Sr₃La₂O₆ [I4/mmm, tetragonal]; DFT (PBEsol); E_f -2.80 eV/atom
CsK₂ScP₂O₈ [P3̄m1, trigonal], +2.4% [112̄0] uniaxial strain; r2SCAN meta-GGA; length of lattice vector a 5.523 Å; lattice constant c 7.775 Å; mass density 3.557 g/cm3; average distance from each atom to its closest neighbor 1.861 Å; smallest first-neighbour distance of scandium 2.085 Å; longest Sc bond length in the first coordination shell 2.122 Å; vs lab value: unstrained CsK2ScP2O8 (P-3m1): a = 5.484, c = 7.916 Å (293 K, diffraction)